Computed values

When V₂ZnO₄ (Cm) is calculated with r2SCAN+U, the modulus of rigidity (G) is 61.4 GPa, the elastic modulus is 166 GPa, the Poisson's ratio (μ) is 0.36, the mass per unit volume is 5.12 g/cm³, the modulus of hydrostatic compression is 191 GPa and the elastic anisotropy (universal index) is 0.55. As measured, V2ZnO4 (Fd-3m) has a density of 5100 kg/m³, or 5.1 g/cm³.

We ran r2SCAN on CuSb3(PO4)6 (R3) and found that its modulus of rigidity (G) is 50.4 GPa, its elastic modulus is 123 GPa, its Poisson's ratio (μ) is 0.22, its mass per unit volume is 3.80 g/cm³, its modulus of hydrostatic compression is 73.5 GPa and its elastic anisotropy (universal index) is 0.40.

We ran r2SCAN on RuSrO₃ (C2/m) and found that its modulus of rigidity (G) is 69.5 GPa, its elastic modulus is 177 GPa, its Poisson's ratio (μ) is 0.28, its mass per unit volume is 6.13 g/cm³, its modulus of hydrostatic compression is 131 GPa and its elastic anisotropy (universal index) is 0.58. In experiments on RuSrO3 (Pnma), the shear modulus is 60.1 GPa (sound velocities), the Young's modulus is 161 GPa (sound velocities), the Poisson's ratio is 0.343 (polycrystal, 97% dense, ultrasonic pulse-echo) and the bulk modulus is 171.7 GPa (polycrystal, 97% dense, ultrasonic pulse-echo). In experiments on RuSrO3 (orthorhombic, Pnma), the density is 6.484 g/cm³.

When Ta3Zn3N (Fd-3m) is calculated with r2SCAN, the modulus of rigidity (G) is 120 GPa, the elastic modulus is 301 GPa, the Poisson's ratio (μ) is 0.25, the mass per unit volume is 12.9 g/cm³, the modulus of hydrostatic compression is 203 GPa and the elastic anisotropy (universal index) is 0.03.

We ran r2SCAN on InRhY (P6̄2m) and found that its modulus of rigidity (G) is 31.3 GPa, its elastic modulus is 85.5 GPa, its Poisson's ratio (μ) is 0.37, its mass per unit volume is 8.03 g/cm³, its modulus of hydrostatic compression is 106 GPa and its elastic anisotropy (universal index) is 0.49.

We ran r2SCAN on Al₂FeSe₃S (P1) and found that its modulus of rigidity (G) is 24.1 GPa, its elastic modulus is 60.9 GPa, its Poisson's ratio (μ) is 0.27, its mass per unit volume is 3.80 g/cm³, its modulus of hydrostatic compression is 43.0 GPa and its elastic anisotropy (universal index) is 1.1.

We ran r2SCAN+rVV10 on BaLaPd2Sb2 (P-3m1) and found that its modulus of rigidity (G) is 29.0 GPa, its elastic modulus is 76.6 GPa, its Poisson's ratio (μ) is 0.32, its mass per unit volume is 7.38 g/cm³, its modulus of hydrostatic compression is 67.6 GPa and its elastic anisotropy (universal index) is 0.40.

We ran r2SCAN on Pt₂Pd₃Co₃ (Cmmm) and found that its modulus of rigidity (G) is 83.1 GPa, its elastic modulus is 219 GPa, its Poisson's ratio (μ) is 0.32, its mass per unit volume is 13.3 g/cm³, its modulus of hydrostatic compression is 202 GPa and its elastic anisotropy (universal index) is 0.93.